First-principles data

- Y3Ir (Pnma): r²SCAN+SOC (remark: doubtful: it includes the strain energy of another functional's geometry) ΔH$_{f}$ -0.62 eV per atom
- tetragonal Li$_{2}$TeO$_{4}$ (P4$_{1}$22): PBEsol volume 10.9 A^3/atom [measured: volume 10.82 Å³/atom (diffraction)]